First-principles data

compound  space group  case  functional  volume [Å³/atom]  experiment
YScIn₂N₄  R3̄m, no. 166  uniaxial strain ε = -1.5% along [112̄0]  PBEsol  13  -
Mg2CrMoO8  Amm2  -1.5% uniaxial strain along [100]  PET-OMat-S (machine-learned potential)  13  -
Mg4CuO5  I4/mmm  -  SevenNet-l3i5 (machine-learned potential)  10  -
YRu₂P₂  I4/mmm, no. 139  -  PBE  16  -
TaWRu  Amm2, no. 38  -  r²SCAN  16  -
Li₂Pd  P6/mmm, no. 191  -  PBEsol  14  volume 14.02 Å³/atom (diffraction)
Pb₂ZrTiO₆ (lead zirconate titanate 50/50)  R3m, no. 160  -  PBEsol  13  -
TaSiC₂  P6₃mc, no. 186  6 GPa  PET-OMAD-S (machine-learned potential)  12  -
HfSiC₂  P3m1, no. 156  -  r²SCAN  13  -
Hf₂VC₃  C2/m, no. 12  uniaxial strain ε = +2% along [010]  PET-OMAD-S (machine-learned potential)  11  -
HfZrO4  Cmmm  -  PBE  13  -
BP (boron monophosphide)  P6̄m2, no. 187  -  optB88-vdW  16  BP (F-43m): volume 11.68 Å³/atom (diffraction)